compound & symmetry & case & observed & theory & result \\
\hline
ordered Ge$_{0.5}$Si$_{0.5}$O$_{2}$ & Cc, No. 9 & - & - & DFT-PBE & length of lattice vector a 9.910 angstrom; b 10.54 angstrom; unit cell dimension c 9.841 angstrom \\
3R-AgRhO$_{2}$ & - & - & a = 3.069, c = 18.591 Å (powder X-ray diffraction) & DFT-PBE & length of lattice vector a 3.107 angstrom; unit cell dimension c 18.84 angstrom; volumetric mass density 7.678 g/cm^3; mean nearest-neighbour distance 2.076 angstrom; shortest interatomic distance d$_{min}$ 2.057 angstrom \\
cubic scandium(III) nitride & - & substitutional Zr impurity at the Sc site (ZrSc), 1 in 16 & - & DFT-PBE & length of lattice vector a 4.515 angstrom; average distance from the impurity site to the 6 nearest atoms 2.241 angstrom; volumetric strain based on volume per atom 0.266 % \\
Ge$_{2}$Bi$_{2}$Se$_{5}$ & Cm, No. 8 & - & - & DFT-PBEsol & length of lattice vector a 12.76 angstrom; b 5.735 angstrom; unit cell dimension c 9.046 angstrom; volumetric mass density 6.593 g/cm^3; mean nearest-neighbour distance 2.658 angstrom; mean interatomic distance between bismuth and its 6 nearest neighbouring atoms 2.919 angstrom \\
ordered InTe$_{0.5}$Se$_{0.5}$ & R3m, No. 160 & - & - & PBE+D3(BJ) & length of lattice vector a 4.174 angstrom; unit cell dimension c 25.37 angstrom; volumetric mass density 5.678 g/cm^3; mean nearest-neighbour distance 2.747 angstrom; average interlayer spacing 8.456 angstrom \\
NbS2 & P63/mmc & - & a = 3.31 Å (2H) & PBE+D3(BJ) & length of lattice vector a 3.300 angstrom; unit cell dimension c 11.49 angstrom \\
O3-NaCoO2 & R-3m & - & a = 2.886, c = 15.587 Å (O3-type layered, 300 K, hexagonal setting, synchrotron powder XRD) & DFT-r2SCAN & length of lattice vector a 2.882 angstrom; unit cell dimension c 15.48 angstrom; volumetric mass density 5.098 g/cm^3; mean nearest-neighbour distance 2.026 angstrom; shortest interatomic distance d$_{min}$ 1.932 angstrom \\
scandium orthoaluminate & C2/m, No. 12 & - & ScAlO3 (perovskite, Pnma): density = 4.28 g/cm³ & DFT-PBE & length of lattice vector a 11.02 angstrom; b 3.015 angstrom; unit cell dimension c 6.616 angstrom; volumetric mass density 3.761 g/cm^3; mean nearest-neighbour distance 1.925 angstrom; angle β between the conventional lattice vectors a and c 105.4 ° \\
In$_{5}$AlPAs$_{5}$ & P1, No. 1 & - & - & DFT-PBEsol & length of lattice vector a 4.235 angstrom; b 7.324 angstrom; unit cell dimension c 11.19 angstrom \\
ordered Mg$_{0.5}$Zn$_{0.5}$O & R-3m, No. 166 & - & - & DFT-PBE & length of lattice vector a 3.037 angstrom; unit cell dimension c 29.73 angstrom; volumetric mass density 5.105 g/cm^3; mean nearest-neighbour distance 2.137 angstrom; shortest interatomic distance d$_{min}$ 2.119 angstrom \\
Si8C7Ge & Pm & - & - & DFT-PBE & length of lattice vector a 7.657 angstrom; b 3.151 angstrom; unit cell dimension c 7.666 angstrom \\
Mo3TlTe3 & P63/m & Cd substituting for Tl, 1 in 4 & - & DFT-PBEsol & length of lattice vector a 9.367 angstrom; unit cell dimension c 4.570 angstrom; average distance from the impurity site to the 9 nearest atoms 3.496 angstrom; volumetric strain based on volume per atom -0.503 % \\